DFT results

## In2AlAs3 (100) [I-4m2, no. 119], 6.3 Å film
HSEsol results
IP: 5.46 eV

## In4Te3 [R-3m, no. 166], V_Te[0] (site 2 of 2), 28-atom cell
PBEsol results
average outward relaxation of the first-neighbor shell around the defect: -0.251 Å
maximum host-atom displacement: 0.543 Å

## tetragonal scheelite BiVO4, Vac_Bi[0], 24-atom cell, from the pure elements
r²SCAN results
E_f: 7.72 eV

## hcp Rh [P63/mmc], (10-11) surface, 10.4 Å film
PBE results
DOS near EF (about ±0.2 eV): 1.823 states/eV per atom

## α-Ti [P63/mmc, no. 194]
PBE results
ρλ product along [001]: 10.07 10⁻¹⁶ Ω m²

## ordered GeAs0.5P0.5, nanosheet
PBEsol results
E_vac − E_CBM: 3.97 eV

## rutile MgF2 [P42/mnm], neutral Mg vacancy, 24-atom cell
PBE results
remark: doubtful: the moment doesn't fit the electron count, so bands are partly filled on this k-mesh
M_tot per cell: 1.156 Bohr magnetons
highest spin moment of any atom: 0.179 Bohr magnetons

## VCoSi [Pnma], (100) surface, 11.9 Å film
PBE results
work function Φ: 4.83 eV

## Ba2HfO4 (001) [I4/mmm, no. 139], 6.8 Å film
PBE results
E_vac − E_CBM: 1.08 eV

## HfSiC2 (11-20) [R3m, no. 160], 8.2 Å film
HSE06@PBE results
E_vac − E_CBM: 2.71 eV

## wurtzite GaAs (10-10) [P63mc, no. 186], 6.9 Å film
PBE+D3(BJ) results
calculated band gap: 1.10 eV
experiment: bulk GaAs (zincblende, F-43m): band gap = 1.42 eV (300 K, spectroscopic ellipsometry)

## La2FeAlO6 [R-3, no. 148], Ni_Fe, 1 in 4
PBEsol results
substitutional energy: 0.82 eV

## ordered Hf0.5Ti0.5Si2 (010) [Amm2, no. 38], 7.2 Å film
PBE results
DOS near EF (about ±0.2 eV): 0.712 states/eV per atom

## CsAlO2 [Fd-3m, no. 227], Zn_Al, 1 in 8
SevenNet-0+D3(BJ) (machine-learned potential) results
substitutional energy: 6.01 eV

## ordered Si0.5Ge0.5 [Ama2, no. 40], V_Si[0] (next to 1 Ge and 3 Si), 32-atom cell, Ge-rich
PET-MAD-S 1.6 (machine-learned potential) results
remark: doubtful: a label or description may not fit the structure that was computed
E_f: 2.80 eV

## ordered CdSi0.5Ge0.5As2 [I-4, no. 82]
LDA results
Voigt–Reuss–Hill shear modulus: 33.30 GPa
polycrystalline Young's modulus (Hill): 85.85 GPa
ω_max(Γ) of the simulation cell: 377.3 cm⁻¹
CdSiAs2–CdGeAs2 mixing energy (I-42d endmembers as reference): -0.012 meV per atom
νH: 0.289
isotropic aggregate VP: 4.533 km/s